Calculated properties

At the r²SCAN level, HfFe2Pt5 [P4/mmm] shows a volume per atom of 15.0 Å3/atom. At the r²SCAN level, Na4SnO4 [P-421c] shows a volume per atom of 13.7 Å3/atom. Measurements on Na4SnO4 (P-1) find a volume of 15.05 Å³/atom (293 K, diffraction).